compound, symmetry, case, method, remark, result, lab value
gamma′-AlNi3, No. 221, "biaxial ε_∥ = +2.4%, (110) plane", r²SCAN, -, electronic DOS in a window of about ±0.2 eV centered on the Fermi energy 0.577 states/eV per atom; mean magnitude of the group velocity on the Fermi surface 3.056 10⁵ m/s; degree of spin polarisation around E_F -62.24 %; largest single-site spin moment (m_max) 0.362 Bohr magnetons; strain energy 15.78 meV/atom; avg. in-plane stress (+ = tension) 9.200 GPa, "unstrained AlNi3 (cubic Cu3Au type (L1_2), Pm-3m): ordered moment = 0.075 μB (for Ni, magnetisation)"
GaCuPdIr, No. 216, "biaxial ε_∥ = +1%, (001) plane", HSE, -, electronic DOS in a window of about ±0.2 eV centered on the Fermi energy 0.248 states/eV per atom; mean magnitude of the group velocity on the Fermi surface 7.687 10⁵ m/s; strain energy 1.768 meV/atom; avg. in-plane stress (+ = tension) 2.201 GPa, -
Ru2PbO6, No. 162, using the PbMn2O6 cell parameters, PBEsol+U+SOC, -, electronic DOS in a window of about ±0.2 eV centered on the Fermi energy 0.626 states/eV per atom, -
MoTi3Si2, No. 123, -, GGA-PBEsol, -, electronic DOS in a window of about ±0.2 eV centered on the Fermi energy 0.708 states/eV per atom; directionally averaged bare plasma frequency 2.814 eV; in-plane Drude plasma frequency 2.609 eV; intraband plasma energy for polarisation parallel to the c axis 3.185 eV; ρ_0λ averaged over transport directions 18.36 10⁻¹⁶ Ω m²; resistivity–mean free path product in the basal plane 20.45 10⁻¹⁶ Ω m², -
Ru2RhTa, No. 119, -, DFT-LDA, -, electronic DOS in a window of about ±0.2 eV centered on the Fermi energy 0.887 states/eV per atom; mean magnitude of the group velocity on the Fermi surface 4.193 10⁵ m/s, -
AlB2-type TiB2, P6/mmm, +1.2% biaxial strain in the (10-10) plane, HSE, -, electronic DOS in a window of about ±0.2 eV centered on the Fermi energy 0.103 states/eV per atom; strain energy 5.005 meV/atom; avg. in-plane stress (+ = tension) 7.781 GPa, -
CuPtPd2, No. 123, -, HSE, -, electronic DOS in a window of about ±0.2 eV centered on the Fermi energy 0.883 states/eV per atom; mean magnitude of the group velocity on the Fermi surface 4.004 10⁵ m/s; shear modulus (VRH average) 48.04 GPa; VRH-averaged elastic modulus E 132.5 GPa; elastic stiffness constant C11 312.2 GPa; elastic stiffness constant C12 107.0 GPa, -
Co2RhNb, No. 123, -, r²SCAN, -, electronic DOS in a window of about ±0.2 eV centered on the Fermi energy 0.701 states/eV per atom; mean magnitude of the group velocity on the Fermi surface 3.502 10⁵ m/s, -
InCoMn2, No. 216, "biaxial ε_∥ = -1.5%, (111) plane", r²SCAN, not the ground state, electronic DOS in a window of about ±0.2 eV centered on the Fermi energy 0.675 states/eV per atom; mean magnitude of the group velocity on the Fermi surface 3.426 10⁵ m/s; degree of spin polarisation around E_F -40.78 %; largest single-site spin moment (m_max) 3.768 Bohr magnetons; strain energy 3.935 meV/atom; avg. in-plane stress (+ = tension) -3.215 GPa, -
AlB2-type NbB2, -, "(10-10) biaxial strain, ε_∥ = +1.6%, ε_⊥ = 0", HSE, -, electronic DOS in a window of about ±0.2 eV centered on the Fermi energy 0.295 states/eV per atom; mean magnitude of the group velocity on the Fermi surface 9.566 10⁵ m/s; strain energy 10.56 meV/atom; avg. in-plane stress (+ = tension) 11.24 GPa, -
Si2CGe, No. 186, "(0001) biaxial strain, ε_∥ = -2.25%, ε_⊥ = 0", GFN1-xTB (tight binding), -, electronic DOS in a window of about ±0.2 eV centered on the Fermi energy 0.084 states/eV per atom; strain energy 14.30 meV/atom; avg. in-plane stress (+ = tension) -6.324 GPa, -
ZrGa2Al3, P-4m2, -, GGA-PBEsol, -, electronic DOS in a window of about ±0.2 eV centered on the Fermi energy 0.394 states/eV per atom, -
AlAu4Mg3, No. 123, -, r²SCAN, -, electronic DOS in a window of about ±0.2 eV centered on the Fermi energy 0.281 states/eV per atom, -
Hf3C2N, No. 164, strained +3.6% in shear between [0001] and [1-100], vdW-DF-C09, -, electronic DOS in a window of about ±0.2 eV centered on the Fermi energy 0.159 states/eV per atom; strain energy 10.49 meV/atom; shear component of the stress tensor 7.758 GPa, -
Zn3HfMg2, No. 123, -, GGA-PBEsol, -, electronic DOS in a window of about ±0.2 eV centered on the Fermi energy 0.380 states/eV per atom; shear modulus (VRH average) 44.68 GPa; VRH-averaged elastic modulus E 111.3 GPa; elastic stiffness constant C11 111.2 GPa; elastic stiffness constant C12 59.60 GPa; elastic stiffness constant C13 55.43 GPa, -
PtRh2Ir, No. 139, -, AM05, -, electronic DOS in a window of about ±0.2 eV centered on the Fermi energy 1.152 states/eV per atom; mean magnitude of the group velocity on the Fermi surface 4.575 10⁵ m/s, -
GaMg2La3, No. 164, -, GGA-PBEsol, -, electronic DOS in a window of about ±0.2 eV centered on the Fermi energy 0.957 states/eV per atom; shear modulus (VRH average) 24.30 GPa; VRH-averaged elastic modulus E 61.20 GPa; elastic stiffness constant C11 85.94 GPa; elastic stiffness constant C12 25.96 GPa; elastic stiffness constant C13 15.51 GPa, -
Fe5Mo, No. 12, using the MoCr5 cell parameters, GGA-PBEsol, -, electronic DOS in a window of about ±0.2 eV centered on the Fermi energy 0.758 states/eV per atom; degree of spin polarisation around E_F 15.23 %; largest single-site spin moment (m_max) 2.334 Bohr magnetons, -
BaRh2Cu3, P6/mmm, on the lattice of BaRh2Zn3, HSE, -, electronic DOS in a window of about ±0.2 eV centered on the Fermi energy 0.599 states/eV per atom, -
AlCuNi, No. 63, "biaxial ε_∥ = -2.4%, (010) plane", HSE, -, electronic DOS in a window of about ±0.2 eV centered on the Fermi energy 0.216 states/eV per atom; strain energy 13.32 meV/atom; avg. in-plane stress (+ = tension) -7.935 GPa, -
CuRhMg4, No. 97, strained +2.25% in shear between [110] and [001], GGA-PBEsol, -, electronic DOS in a window of about ±0.2 eV centered on the Fermi energy 0.244 states/eV per atom; strain energy 1.082 meV/atom; shear component of the stress tensor 0.857 GPa, -
HgLiCsF6, No. 149, -, HSE, -, electronic DOS in a window of about ±0.2 eV centered on the Fermi energy 0.909 states/eV per atom, -
ZnAgZr4, No. 123, using the Ti4AgZn cell parameters, DFT-LDA, -, electronic DOS in a window of about ±0.2 eV centered on the Fermi energy 0.730 states/eV per atom, -
W2VC2N, No. 38, using the NbW2C2N cell parameters, HSE, -, electronic DOS in a window of about ±0.2 eV centered on the Fermi energy 0.075 states/eV per atom, -